Simulation summary

Cr3Re2 (I4/mmm)
functional: DFT-PBE
compression modulus: 300 GPa

alpha-OsP4
functional: r²SCAN+rVV10
compression modulus: 181 GPa

LuCd2Al (Fm-3m)
functional: DFT-r2SCAN
compression modulus: 71 GPa

TiIr2Sn2 (P-3m1)
functional: DFT-r2SCAN
compression modulus: 172 GPa

ThRh3B (Pm-3m)
functional: DFT-r2SCAN
compression modulus: 206 GPa

CaPtIn2 (Cmcm)
functional: DFT-r2SCAN
compression modulus: 75 GPa

LaIr2AlSi (I4mm)
functional: DFT-PBE
compression modulus: 135 GPa

CoFeSe4 (P2/m), spin polarization neglected
functional: DFT-r2SCAN
compression modulus: 121 GPa

Li4Sc2P3Cl (P-3m1)
functional: DFT-r2SCAN
compression modulus: 46 GPa

LuC (Fm-3m)
functional: DFT-r2SCAN
compression modulus: 144 GPa

Sc2Zr2O7 (Cm)
functional: DFT-r2SCAN
compression modulus: 199 GPa

Ti3TaAl4 (I4/mmm)
functional: DFT-PBE
compression modulus: 126 GPa

Ta4Mo5 (P-3m1)
functional: DFT-r2SCAN
compression modulus: 245 GPa

CsLiWO4 (F-43m)
functional: r²SCAN+rVV10
compression modulus: 40 GPa

TiTc3 (Fm-3m)
functional: DFT-r2SCAN
compression modulus: 269 GPa

CaV2O6 (C2/m), spin polarization neglected
functional: DFT-r2SCAN
compression modulus: 62 GPa
measured: CaV2O6 (C2/m): bulk modulus = 49.1 GPa (powder, high-pressure synchrotron X-ray diffraction)

Ba2PaP3 (C2/m)
functional: r²SCAN+rVV10
compression modulus: 61 GPa

CdCrO3(SO4) (P-1)
functional: DFT-r2SCAN
compression modulus: 14 GPa

Cs2PtHg (Fm-3m)
functional: r²SCAN+rVV10
compression modulus: 20 GPa

Ba4MgO5 (Cmc21)
functional: DFT-r2SCAN
compression modulus: 49 GPa

YU2S2 (R-3m)
functional: DFT-r2SCAN
compression modulus: 131 GPa

LiYTl (P63/mmc)
functional: DFT-r2SCAN
compression modulus: 50 GPa

Na2CuBe3P3 (P63/mmc)
functional: r²SCAN+rVV10
compression modulus: 64 GPa

CsAu (Pm-3m)
functional: r²SCAN+rVV10
compression modulus: 17 GPa

LuAcWO6 (P6322)
functional: DFT-r2SCAN
compression modulus: 128 GPa

ThCoAl (P-62m)
functional: DFT-r2SCAN
compression modulus: 113 GPa

CoRhF6 (R-3), spin polarization neglected
functional: DFT-r2SCAN
compression modulus: 77 GPa

LaAl2Si2 (P-3m1)
functional: DFT-PBE
compression modulus: 73 GPa

L12 UIn3
functional: DFT-r2SCAN
compression modulus: 69 GPa

W2O5F (P4/mmm)
functional: DFT-PBE
compression modulus: 201 GPa

MoRe (Pm-3m)
functional: DFT-PBE
compression modulus: 309 GPa

lepidocrocite (FeO(OH)) (Cmc21)
functional: r²SCAN+rVV10
compression modulus: 100 GPa
measured: FeO(OH) (goethite, Pnma): bulk modulus = 140.3 GPa (298 K, fitted with K' = 4.6, diamond anvil cell XRD)